Calculated properties

Formula; Space group; System; Theory; Remark; Result; measured
Sr2MnO3; Pnma; -; r2SCAN; -; formation energy -2.58 eV/atom; -
Bi1 Cr1 Nd3 Tb3 Te1; P-6; NSP calculation; r2SCAN; -; volume 29.4 Å³/atom; -
NaLaFe2O6; R32; -; r2SCAN; -; volume 10.8 Å³/atom; -
rock-salt tin monosulfide(100) slab; Fm-3m; -; r2SCAN+rVV10; -; surface energy 0.30 J/m2; -
Ca2 Cu1 Se3; P21/c; -; r2SCAN; -; "density 4.47 g/cm³; energy above competing phases 134 meV/atom; cohesive energy 4.09 eV/atom"; -
SiSe3; P21/c; -; r2SCAN+rVV10; -; formation energy -0.34 eV/atom; -
Bi3S5; C2/m; -; r2SCAN+rVV10; -; "density 6.33 g/cm³; energy above competing phases 87 meV/atom; cohesive energy 3.22 eV/atom; states at Fermi level 0.04 per eV per atom"; -
Cu1 O7 Ta1 W1; P21/c; -; r2SCAN+rVV10; -; volume 11.1 Å³/atom; -
Cr1 Te4 V1; Pnma; -; r2SCAN+rVV10; -; "largest atomic moment 3.20 μB; magnetisation 0.00 T; lead of parallel spins over the best other order -43 meV per magnetic atom"; -
Ir2 Mg1 Rh1 Zn6; Cmmm; -; r2SCAN; -; net magnetic moment 0.00 μB/atom; -
C2 Cr1 Ga1 Mn1 Nb1; P-6m2; -; r2SCAN; -; volume 11.7 Å³/atom; -
Au1 Cr1 S2; P63/mmc; -; r2SCAN; -; "mean altermagnetic splitting 0.014 eV; lead of the best altermagnetic order over the best other 3.7 meV per magnetic atom"; -
Cu2 O5 V1; P-1; -; HSE06; -; "calculated least direct gap 2.18 eV; density 4.79 g/cm³"; -
Mg1 S4 Sc1 V1; P4122; -; r2SCAN+rVV10; the magnetic order is undecided; net magnetic moment 0.29 μB/atom; -
C15 TiCo2; Fd-3m; -; r2SCAN; -; net magnetic moment 0.69 μB/atom; -
BiAs (bismuth arsenide); C2/m; (100) surface plane; r2SCAN+rVV10; -; work function 4.09 eV; -
ZnCO3·5H2O; P1; -; the RPA on the volume (on r2SCAN's orbitals); -; volume by the RPA 8.53 Å³ per atom; -
Bi3 Ca6 Mn1 N2(001) slab; I4/mmm; -; r2SCAN+rVV10; -; surface energy 0.53 J/m2; -
Mn2AlC; R-3m; double counting: fixed, bands: r2scan, kelvin: 600; r2SCAN+DMFT at 600 K with a fixed double counting, paramagnetic; -; "paramagnet's gap by DMFT 0.0 eV; paramagnet's largest lasting local moment along one axis by DMFT 0.50 μB; largest instantaneous local moment along one axis by DMFT 1.99 μB"; -
Ti6MnSn2; P-62m; -; r2SCAN; -; bulk modulus 112 GPa; -
Bi2 Fe1 Mn1 O6; P1; -; r2SCAN; -; formation energy -1.56 eV/atom; -
Ag1 C2 Sb1; C2/m; -; r2SCAN+rVV10; -; volume 16.4 Å³/atom; -
Al1 Be1 C2 Sc1; P3m1; -; r2SCAN; -; volume 10.3 Å³/atom; -
Hg1 Rb2 Sn1; Cmcm; -; r2SCAN; -; "density 4.86 g/cm³; energy above competing phases -10 meV/atom; cohesive energy 1.62 eV/atom"; -
Au2 F6 O2; Ibam; -; r2SCAN+rVV10; -; "density 5.79 g/cm³; energy above competing phases 23 meV/atom; cohesive energy 2.78 eV/atom"; -
Al1 Cd1 Li1 Mg1 Te4; I-4; -; HSE06; -; calculated band gap 2.81 eV; -
CuSc3O6; R3; -; r2SCAN; the magnetic order is undecided; net magnetic moment 0.20 μB/atom; -
Dy1 F6 K3; P3m1; -; r2SCAN; -; volume 20.8 Å³/atom; -
Sr2MnOS3; P1; -; r2SCAN; -; "largest atomic moment 4.18 μB; lead of parallel spins over the best other order -141 meV per magnetic atom"; -
Eu1 N3 Ni3; C2/c; -; r2SCAN; -; "largest atomic moment 6.39 μB; magnetisation 0.82 T; size of the spin polarisation at Fermi level 9 %"; -
Fr2Te; Fm-3m; (111) surface; r2SCAN+rVV10; -; surface energy 0.17 J/m2; -
PbS; P63/mmc; -; r2SCAN+rVV10; -; volume 26.5 Å³/atom; PbS (Fm-3m): volume = 25.98 Å³/atom (200 K, diffraction)